Simulation summary

crystal	symmetry	system	experimental value	theory	remark	result
MnP-type PdGe	-	(011) slab	-	RPBE	-	H adsorption energy (RPBE) 0.028 eV; *CO adsorption energy ΔE from RPBE -0.27 eV; E_ads(H) − E_ads(CO) (RPBE) 0.30 eV
Cu3FeS4	P3m1	-	Cu3FeS4 (idaite): density = 4.2 g/cm³ (specific gravity)	r²SCAN	-	theoretical density 4.55 g/cm^3; signed distance to the hull of all other phases (positive above) 68 meV/atom; cohesive energy (E_coh) 3.87 eV/atom; electronic density of states at the Fermi level N(EF) 0.25 per eV per atom
Hf3Ni3Sb4	I-43d	-	-	r2SCAN+rVV10	-	theoretical density 10.87 g/cm^3; signed distance to the hull of all other phases (positive above) 25 meV/atom; cohesive energy (E_coh) 5.23 eV/atom
GdCo2Ga	Pmma	-	-	r²SCAN	-	volume per atom 16.6 Å³ per atom
Mg3Ni2Ga9	Immm	(011) surface, no spin	-	r2SCAN+rVV10	-	surface energy 1.12 J/m2
AgGaTe2	I-42d	-	density = 6.05 g/cm³ (chalcopyrite, X-ray), cohesive energy = 2.81 eV per atom (mass spectrometry)	r²SCAN	-	theoretical density 5.85 g/cm^3; signed distance to the hull of all other phases (positive above) -40 meV/atom; cohesive energy (E_coh) 2.90 eV/atom
Co2AlSi2	P-3m1	Cl_i defect	-	r²SCAN	with the framework broken	binding energy Eb of one inserted Cl atom -3.05 eV
Gd3N2Se	P-3m1	-	-	r²SCAN	-	volume per atom 18.1 Å³ per atom
Mn2Fe3Ge	I4_1/amd	(100) slab	-	r²SCAN	-	workfunction 4.31 eV
tetragonal double perovskite Sr2CaWO6	-	-	-	r²SCAN	-	ΔEf -3.04 eV/atom
HfNbGe	Pnma	-	-	r²SCAN	-	shear modulus G 94 GPa; elastic modulus (E) 237 GPa
BeP2	C2/c	element: P	-	r2SCAN, initial state alone	-	average phosphorus 2p3/2 XPS binding energy (initial-state estimate) 128.13 eV; initial-state ΔEB of P 2p3/2 (max − min over sites) 0.25 eV
Ag2TiTeO6	R3	-	-	r2SCAN+rVV10	-	magnetic moment 0.00 μB/atom
Mg2InSbN4	Pmn21	interstitial F	-	r²SCAN	may include the filling of a band	binding energy Eb of one inserted F atom 0.98 eV
LiCr(PO4)F	P-1	-	-	r2SCAN+U	-	incompressibility 98 GPa
IrGa3	P4_2/n	-	-	r2SCANh	-	calculated VBM–CBM gap 0.44 eV
Tl3GdI6	C2	-	-	r2SCAN+U, at the ground state's structure	-	estimated EC − E_5d(Ce³⁺) 0.71 eV
V5Se8	C2/m	(20-1) slab	-	r²SCAN	on (20−1), next to Se and V	r2SCAN energy of N2 fragments coadsorbed on neighboring sites 2.44 eV
defect chalcopyrite HgIn2Te4	-	-	band gap = 0.86 eV	G0W0 with spin-orbit coupling	-	calculated VBM–CBM gap 1.18 eV
Cu2GaBS4	I-4	-	-	r²SCAN	-	magnetic moment 0.00 μB/atom
La3ScO6	R-3	interstitial Se	-	r2SCAN, against HSE06's band edges	-	donor ionisation energy (EC − ED) 3.84 eV; EA − EV 2.77 eV; deepest defect transition level, from the nearer of the VBM and CBM 2.77 eV
BaGdO2	R-3m	He_i defect	-	r²SCAN	-	binding energy Eb of one inserted He atom -1.48 eV; relaxation volume Ω_rel of an interstitial helium atom 6.6 Å^3; ΔM_tot of the cell on adding one He atom 0.16 Bohr magnetons
ErCoGe2	Cmcm	-	-	r²SCAN	-	ΔEf -0.59 eV/atom
B-Nb2O5	-	-	-	DD-r2SCANH with spin-orbit coupling	-	DD-r²SCANH direct–fundamental gap difference Eg,dir − Eg 0.15 eV
Ca5ZnO6	C2/m	(10-1) slab	-	r²SCAN	-	surface energy 0.74 J/m2
C40 TaSi2	P6422	-	density = 9.14 g/cm³ (given as specific gravity)	r²SCAN	-	theoretical density 9.12 g/cm^3; signed distance to the hull of all other phases (positive above) -99 meV/atom; cohesive energy (E_coh) 6.20 eV/atom; electronic density of states at the Fermi level N(EF) 0.31 per eV per atom
Mg2SnSiP4	I-4	-	-	HSE06	-	calculated minimum direct energy gap 2.32 eV
SrZr(AsO4)2	C2/m	-	-	r2SCANh	-	volume per atom 14.9 Å³ per atom
ScZr2Ni	Cmcm	(041) slab, nonmagnetic calculation	-	r²SCAN	-	surface energy 1.70 J/m2
defect chalcopyrite ZnAl2Se4	-	-	bulk modulus = 43.7 GPa (defect chalcopyrite, second-order Birch-Murnaghan fit, high-pressure X-ray diffraction)	r2SCAN+rVV10	-	incompressibility 48 GPa
Sn4GeTe4Se	R3m	-	-	r²SCAN	-	ΔEf -0.23 eV/atom
Ra3GeO5	I4/mcm	-	-	r²SCAN	-	theoretical density 8.17 g/cm^3; signed distance to the hull of all other phases (positive above) -10 meV/atom; cohesive energy (E_coh) 5.11 eV/atom